Computed values

With DD-r²SCANH, we obtain for C28H32HgO9 (space group C2, monoclinic) a calculated lowest direct band-gap energy E_dir of 4.782 eV.
Calculations on K2RbCs3P2 (space group P3m1, trigonal) with HSE06 hybrid DFT yield a calculated lowest direct band-gap energy E_dir of 0.867 eV.
Calculations on Pb3BaO4 (space group P-62c, hexagonal) with HSE06 hybrid DFT yield a calculated lowest direct band-gap energy E_dir of 2.917 eV.
With HSE06+D3(BJ), we obtain for C26H26Br2N2Se3 (space group P-1, triclinic) (remark: doubtful: the cell isn't fully relaxed) a calculated lowest direct band-gap energy E_dir of 1.560 eV.
With HSE06 hybrid DFT, we obtain for LiTaO3 (space group R-3c) a calculated lowest direct band-gap energy E_dir of 4.891 eV and a hole conductivity effective mass (directional harmonic mean) of 1.621 m0. When LiTaO3 (R3c) is measured, the smallest direct gap is 4.9 eV (298 K).
Calculations on Bi4Ba3O9 (space group R32, rhombohedral) with GW (G0W0 from PBEsol) yield a calculated lowest direct band-gap energy E_dir of 2.318 eV.
With r²SCAN+D3(BJ), we obtain for CdI2-type SiS2 (space group P-3m1, trigonal) (+4.5% shear strain between [0001] and [1-100]) a calculated lowest direct band-gap energy E_dir of 2.277 eV.
With GW (G0W0 from r²SCAN), we obtain for BiLa6SbO6 (space group Cm, monoclinic) a calculated lowest direct band-gap energy E_dir of 1.794 eV.
Calculations on In2Sr2S5 (space group Ima2, orthorhombic) with GGA-PBEsol yield a calculated lowest direct band-gap energy E_dir of 0.678 eV.
With GGA-PBEsol, we obtain for a 2D sheet of GeSb2Te4 (-1% uniaxial strain along a shortest lattice vector) a calculated lowest direct band-gap energy E_dir of 0.505 eV.
With optB88-vdW, we obtain for SnSr2GeO6 (space group C2/m, monoclinic) a calculated lowest direct band-gap energy E_dir of 1.056 eV.
Calculations on C12H6N2O2S (space group P21/c, monoclinic) (at 2 GPa) with rVV10 (remark: doubtful: the cell isn't fully relaxed) yield a calculated lowest direct band-gap energy E_dir of 2.047 eV.
Calculations on ZrS2I2 (space group P-1, triclinic) (+1% biaxial strain in the (001) plane) with ωB97X yield a calculated lowest direct band-gap energy E_dir of 6.841 eV.
With HSE06 hybrid DFT, we obtain for Cu2CrSe4 (space group I-42m) (-1% uniaxial strain along [001]) a calculated lowest direct band-gap energy E_dir of 1.062 eV.
With HSE06 hybrid DFT, we obtain for InGaPAs (space group Pmm2, orthorhombic) a calculated lowest direct band-gap energy E_dir of 1.129 eV.
Calculations on BeZnSe2 (space group Pmc21) with LMBJ yield a calculated lowest direct band-gap energy E_dir of 3.605 eV.
With r2SCAN meta-GGA, we obtain for rock-salt GaN a calculated lowest direct band-gap energy E_dir of 3.336 eV. Measurements on GaN (2H, P63mc) find a band gap of 3.39 eV (direct).
Calculations on SnTi2S6 (space group P-3m1, trigonal) with HSE06 hybrid DFT yield a calculated lowest direct band-gap energy E_dir of 1.322 eV.
With HSE06 hybrid DFT, we obtain for Ruddlesden-Popper SnBa2O4 a calculated lowest direct band-gap energy E_dir of 4.790 eV.
Calculations on Ga3B3As4Sb2 (space group P3m1, trigonal) with HSE06 hybrid DFT yield a calculated lowest direct band-gap energy E_dir of 0.600 eV.
With evGW@r²SCAN, we obtain for C18H18Br2N2O2 (space group P-1, triclinic) a calculated lowest direct band-gap energy E_dir of 6.326 eV.
With HLE17, we obtain for Na2ZnGeTe4 (space group I-4) (on the lattice of Na2ZnSnTe4) a calculated lowest direct band-gap energy E_dir of 1.489 eV.
With TM, we obtain for CoSb2-type IrN2 a calculated lowest direct band-gap energy E_dir of 0.962 eV.
With BEEF-vdW, we obtain for AuTlSe (space group Cmcm, orthorhombic) (on the lattice of KAuSe) a calculated lowest direct band-gap energy E_dir of 0.664 eV.
With HSE06+D3, we obtain for C8H18As2O4 (space group C2/m) a calculated lowest direct band-gap energy E_dir of 5.659 eV.
Calculations on tetragonal HfSrO3 (space group I4/mcm, tetragonal) (-1.5% uniaxial strain along [110]) with GGA-PBEsol yield a calculated lowest direct band-gap energy E_dir of 4.063 eV. Experiment gives HfSrO3 (Pnma) a band gap of 6.1 eV (film, spectroscopic ellipsometry).
With AM05, we obtain for NbHf2ScO8 (space group I-4m2, tetragonal) (on the lattice of AlHf2NbO8) a calculated lowest direct band-gap energy E_dir of 2.977 eV.
With HSEsol, we obtain for Bi2SiN2O2 (space group P-3m1) a calculated lowest direct band-gap energy E_dir of 2.039 eV, a hole conductivity effective mass (directional harmonic mean) of 1.113 m0 and a median of the energy distribution of optical transitions of 5.640 eV.
With HSEsol, we obtain for TlIF6 (space group R-3m, rhombohedral) (on the lattice of CsIF6) a calculated lowest direct band-gap energy E_dir of 4.826 eV and a median of the energy distribution of optical transitions of 9.154 eV.
Calculations on AlGa3P2As2 (space group Fmm2, orthorhombic) (+1% biaxial strain in the (100) plane) with v2-sregTM yield a calculated lowest direct band-gap energy E_dir of 1.505 eV.
Calculations on H8TiN2F6 (space group P-3m1) (at 2 GPa) with DD-r²SCANH yield a calculated lowest direct band-gap energy E_dir of 10.24 eV and a median of the energy distribution of optical transitions of 18.67 eV.
Calculations on CCl3F3Si (space group C2/m, monoclinic) with HSE06+D3 yield a calculated lowest direct band-gap energy E_dir of 7.924 eV and a hole conductivity effective mass (directional harmonic mean) of 2.919 m0.